Simulation summary

Crystal & Space group & Method & Mean atomic volume [Å3/atom] & expt. \\
\hline
orthorhombic NbRhSe4 (niobium rhodium selenide) & Pmn21, #31 & r2SCAN+rVV10 & 21.7 & - \\
orthorhombic BiCdS2Cl & Pnma, #62 & DFT-r2SCAN & 24.2 & volume = 23.76 Å³/atom (293 K, diffraction) \\
tetragonal intermetallic CaY2Zn2 & P4/mbm, #127 & DFT-r2SCAN & 26.1 & - \\
Ba16Pt3Au5 & Cm & DFT-r2SCAN & 47.9 & - \\
monoclinic MnWO4 (manganese tungsten oxide) & P21/c, #14 & r2SCAN+U & 11.7 & MnWO4 (P2/c): volume = 11.58 Å³/atom (diffraction) \\
tetragonal ZrTi2PdO (zirconium titanium palladium oxide) & I4/mcm, #140 & DFT-r2SCAN & 14.7 & - \\
monoclinic BaSI & C2/m, #12 & r2SCAN+rVV10 & 35.7 & - \\
triclinic CsAg2IrCl8 (cesium silver iridium chloride) & P-1, #2 & r2SCAN+rVV10 & 26.4 & - \\
rhombohedral Mg2Ga3CrS8 (magnesium gallium chromium sulfide) & R-3m, #166 & DFT-r2SCAN & 19.3 & - \\
Tl2GaF8 & C2/m & DFT-r2SCAN & 13.4 & - \\
orthorhombic Pd8InGe2 (palladium indium germanide) & Immm, #71 & DFT-r2SCAN & 15.6 & - \\
orthorhombic Ta3Si (tantalum silicide) & Pnma, #62 & DFT-r2SCAN & 16.9 & - \\
tetragonal intermetallic SrLa4Au5 & P4/mmm, #123 & DFT-r2SCAN & 27.1 & - \\
rhombohedral Na8GeSi6O18 & R-3m, #166 & DFT-r2SCAN & 11.4 & - \\
orthorhombic Ba4GdSbO8 & Cmmm, #65 & DFT-r2SCAN & 17.3 & - \\
monoclinic La4PdTe3 (lanthanum palladium telluride) & P2/c, #13 & r2SCAN+rVV10 & 32.6 & - \\
cubic Ag4RhF7 (silver rhodium fluoride) & F-43m, #216 & DFT-r2SCAN & 18.4 & - \\
orthorhombic intermetallic Sc3Ni2Zn9 & Immm, #71 & DFT-r2SCAN & 15.3 & - \\
monoclinic Ni6Si5 (nickel silicide) & P21/m, #11 & DFT-r2SCAN & 12.0 & - \\
Sc4Ir3Al16 & P4/mmm & DFT-r2SCAN & 17.2 & - \\
monoclinic intermetallic Pd3Au8 & C2/m, #12 & DFT-r2SCAN & 16.8 & - \\
tetragonal MnGa2S4 (manganese gallium sulfide) & I-42m, #121 & DFT-r2SCAN & 21.6 & MnGa2S4 (C2/c): volume = 20.77 Å³/atom (diffraction) \\
triclinic C13H13N5S & P-1, #2 & r2SCAN+rVV10 & 10.0 & - \\
CsAg2F7 & C2/c & DFT-r2SCAN & 17.7 & - \\
tetragonal Ca2Pd3AlSi4 (calcium palladium aluminum silicide) & P-4m2, #115 & DFT-r2SCAN & 17.6 & - \\
monoclinic GdY3S6 (gadolinium yttrium sulfide) & P21/m, #11 & DFT-r2SCAN & 23.4 & - \\
triclinic K2MgCr2O8·2H2O & P-1, #2 & DFT-r2SCAN & 12.2 & volume = 12.42 Å³/atom (diffraction) \\
monoclinic intermetallic Y2AuAl2 & C2/m, #12 & DFT-r2SCAN & 22.6 & - \\
Ce2Rh3Ge5 & Ibam & DFT-r2SCAN & 18.4 & - \\
orthorhombic Sr3SbP & Pnma, #62 & r2SCAN+rVV10 & 36.1 & - \\
Mg6AgGa2 & C2/m & DFT-r2SCAN & 19.6 & - \\
tetragonal Y6C2Bi3 & I4/mmm, #139 & r2SCAN+rVV10 & 26.2 & - \\